Simulation summary

Q: What does DFT-PBEsol give for Mo5As4 (I4/m)?
A: The atomic volume is 16.5 Å³/atom.

Task: estimate the MACE-MPA-0+D3(BJ) (machine-learned potential) result for TiSi4C5 (Cm).
Answer: atomic volume 10.8 Å³/atom

Task: estimate the GFN1-xTB (tight binding) result for Si2CGe (I-42d).
Answer: atomic volume 16.1 Å³/atom

Q: What does PBE+D3(BJ) give for BiSb3SeTe5 (Cm)?
A: The atomic volume is 31.1 Å³/atom.

Q: What does DFT-PBEsol give for ZnHg3S4 (P-43m)?
A: The atomic volume is 23.8 Å³/atom.

Task: estimate the DFT-PBEsol result for In4Sb3N (P-43m).
Answer: atomic volume 28.8 Å³/atom

Task: estimate the PET-OMAD-S (machine-learned potential) result for LaIn3 (Pm-3m).
Answer: atomic volume 26.0 Å³/atom

Task: estimate the SevenNet-l3i5 (machine-learned potential) result for Hg2Zn2Se2TeS (R3m).
Answer: atomic volume 27.7 Å³/atom

Task: estimate the MACE-MPA-0 (machine-learned potential) result for RuTaO4 (Cmmm).
Answer: atomic volume 11.6 Å³/atom

Task: estimate the SevenNet-0 (machine-learned potential) result for Ga5AlAs6 (Cm).
Answer: atomic volume 23.7 Å³/atom

Q: What does DFT-PBEsol give for NbRu3Al2 (Cmmm)?
A: The atomic volume is 14.0 Å³/atom.

Q: What does DFT-r2SCAN give for AlGaI6O18 (P3)?
A: The atomic volume is 14.5 Å³/atom.

As measured, ZrO2 (Pca21) has a volume of 11.28 Å³/atom (diffraction).
Task: estimate the rigid-ion Morse (force field) result for polar orthorhombic ZrO2.
Answer: atomic volume 11.4 Å³/atom

Q: What does DFT-PBEsol give for BaCaHf2O6 (I-42m)?
A: The atomic volume is 13.6 Å³/atom.

Q: What does PET-OMAD-S (machine-learned potential) give for PtCuAl3 (P3m1)?
A: The atomic volume is 15.3 Å³/atom.

Q: What does PET-MAD-S 1.6 (machine-learned potential) give for Sc2InN3 (C2/m)?
A: The atomic volume is 11.8 Å³/atom.

Experiment gives TaN (P-62m) a volume of 11.34 Å³/atom (diffraction).
Task: estimate the DFT-PBEsol result for TaN (P-62m).
Answer: atomic volume 11.2 Å³/atom

Task: estimate the DFT-r2SCAN result for SiSn (Cm).
Answer: atomic volume 26.9 Å³/atom

Measurements on AlN (P63mc) find a volume of 10.43 Å³/atom (diffraction).
Task: estimate the WC result for wurtzite AlN (P63mc).
Answer: atomic volume 10.6 Å³/atom

Task: estimate the PBE+D3(BJ) result for ZrTiN2Cl2 (P2/m).
Answer: atomic volume 15.9 Å³/atom

Task: estimate the DFT-r2SCAN result for Cd4Se2STe (Pmm2).
Answer: atomic volume 29.4 Å³/atom

Q: What does PET-OMat-S (machine-learned potential) give for Mn2RuGe (Ama2)?
A: The atomic volume is 12.8 Å³/atom.

Task: estimate the DFT-PBEsol result for Fe6PbBi (P-6m2).
Answer: atomic volume 14.6 Å³/atom

As measured, BP (F-43m) has a volume of 11.68 Å³/atom (diffraction).
Task: estimate the DFT (LDA) result for BP (P63/mmc).
Answer: atomic volume 15.5 Å³/atom

Task: estimate the SevenNet-l3i5 (machine-learned potential) result for Co2GaAl (P4/mmm).
Answer: atomic volume 11.8 Å³/atom

Experiment gives TlTaS3 (Pnma) a volume of 22.97 Å³/atom (diffraction).
Task: estimate the PET-OMat-S (machine-learned potential) result for TlTaS3 (Pnma).
Answer: atomic volume 24.6 Å³/atom

Task: estimate the PET-OMAD-S (machine-learned potential) result for GaAlAsSb (P3m1).
Answer: atomic volume 25.9 Å³/atom

When NiTe (P63/mmc) is measured, the volume is 18.15 Å³/atom (diffraction).
Q: What does PET-OMat-S (machine-learned potential) give for NiAs-type NiTe (P63/mmc)?
A: The atomic volume is 18.4 Å³/atom.

Task: estimate the PET-OMat-S (machine-learned potential) result for HfTiO4 (P2/c).
Answer: atomic volume 12.9 Å³/atom

Experiment gives InS (Pnnm) a volume of 23.29 Å³/atom (diffraction).
Q: What does DFT-PBE give for InS (Pnnm)?
A: The atomic volume is 25.7 Å³/atom.

Q: What does DFT-PBE give for zinc-blende SnC (F-43m)?
A: The atomic volume is 16.5 Å³/atom.

Q: What does DFT-PBE give for SiGe (P-3m1)?
A: The atomic volume is 22.1 Å³/atom.